First-principles data

## Zr2NbN3 (Immm)
DFT-PBE results
formation energy per atom: -1.5 eV/atom

## ordered Ge2.5Si0.5N4 (I-4), neutral Si self-interstitial, supercell size: 28 atoms, reference: pure elements
revPBE+D3(BJ) results
remark: doubtful: it includes the strain energy of another functional's geometry
defect formation energy: 4.3 eV

## ordered Sn0.5Si0.5O2 (P2_1), Cl-on-O substitution (site 3 of 8), 1 out of 16
mBJ results
maximum site-projected spin moment: 0.137 μ_B

## Si3C(11-20) (P3m1), 6.8 Å thick film
CHGNet 0.3.0 (machine-learned potential) results
surface energy per unit area: 0.7 J/m^2

## ordered Cd0.5Zn0.5S(11-20) (P3m1), 3.9 Å thick film
HSE06@PBE results
IP: 7.0 eV

## 1T-hafnium disulfide, free-standing 2D crystal, 4-layer
DFT (LDA) results
CBM depth below vacuum: 5.5 eV

## ordered MoS1.5Se0.5 (C2/m), free-standing 2D crystal, 1 layer thick
DFT-r2SCAN results
remark: doubtful
CBM depth below vacuum: 4.0 eV

## ordered Ge0.5Si0.5O2 (P2_1/c), Cr-on-Ge substitution, 1 out of 8
DFT-HSE06 results
remark: doubtful
theoretical widest DOS gap near the Fermi level E_F: 1.898 eV

## Ti2Te2P (R-3m)
PET-OMAD-S (machine-learned potential) results
remark: doubtful: it includes the strain energy of another functional's geometry
formation energy per atom: -1.0 eV/atom

## galena (lead sulfide), As-on-S substitution, 1 out of 16
PET-OMat-S (machine-learned potential) results
substitutional energy: 1.5 eV

## SrCeO3 (P3m1), (11-20) surface, 3.9 Å film
PBE+D3 results
IP: 4.4 eV

## AuCu2Sn3 (Cm), Pb-on-Sn substitution (site 6 of 6), 8.33% Pb substitution
DFT-PBE results
cell parameter a: 12.87 Å
unit-cell parameter b: 4.304 Å
c: 9.131 Å
mean distance between the dopant and its 6 nearest neighbours: 2.860 Å
ΔV_atom/V_atom: 0.847 %

## GaAlO3(10-11) (R-3), 8.1 Å thick film
MS2 results
remark: doubtful: it includes the strain energy of another functional's geometry
surface energy per unit area: 2.2 J/m^2

## AuCuSn2 (P-6m2), Bi-on-Sn substitution (next to 6 Au), 1 out of 16
PBE+D3(BJ) results
density of electronic states g(E) within roughly 0.4 eV on either side of the Fermi level: 0.330 states/eV per atom

## Si5C3Ge2 (R3m), neutral C antisite on the Si site (site 5 of 5), 30-atom supercell
DFT (LDA) results
average outward displacement of the defect's nearest neighbors: -0.235 Å
largest host-atom relaxation distance: 0.253 Å

## BaHg(110) (Pm-3m), 14.4 Å thick film
DFT-PBE results
remark: doubtful: it includes the strain energy of another functional's geometry
surface energy per unit area: 0.4 J/m^2

## TiGeSi (F222)
SevenNet-l3i5 (machine-learned potential) results
atomic volume: 15 Å3/atom

## InGa2AlP4 (Cm)
DFT-PBEsol results
cell parameter a: 14.58 Å
unit-cell parameter b: 3.915 Å
c: 6.777 Å

## RuFe2Co2Ni (I4mm)
DFT-PBEsol results
mass density: 9.739 g/cm3
average nearest-neighbor distance: 2.470 Å
cell parameter a: 3.579 Å
c: 20.73 Å
average distance d_avg from Ni to the 12 nearest atoms: 2.501 Å
average distance d_avg from Co to the 12 nearest atoms: 2.503 Å

## ZnGeBr6 (R3), sheet, 2 layers
PBE+D3(BJ) results
cleavage energy: 0.2 J/m^2

## aluminum diboride(11-20) (P6/mmm), 9.0 Å thick film
DFT (LDA) results
density of electronic states g(E) within roughly 0.2 eV on either side of the Fermi level: 0.175 states/eV per atom

## 2H-molybdenum ditelluride
r2SCAN+rVV10 results
atomic volume: 26 Å3/atom
measured: volume 24.96 Å³/atom (diffraction)

## TiVO4(010) (Cmmm), 13.2 Å thick film
DFT-PBE results
density of electronic states g(E) within roughly 0.2 eV on either side of the Fermi level: 0.372 states/eV per atom
spin polarization near E_F: 99.96 %
maximum site-projected spin moment: 1.085 μ_B

## BiSi2NbO8 (I-4m2), F-on-O substitution (2-fold site), 1 out of 24
DFT-PBEsol results
M_tot per cell: 1.001 μ_B
maximum site-projected spin moment: 0.324 μ_B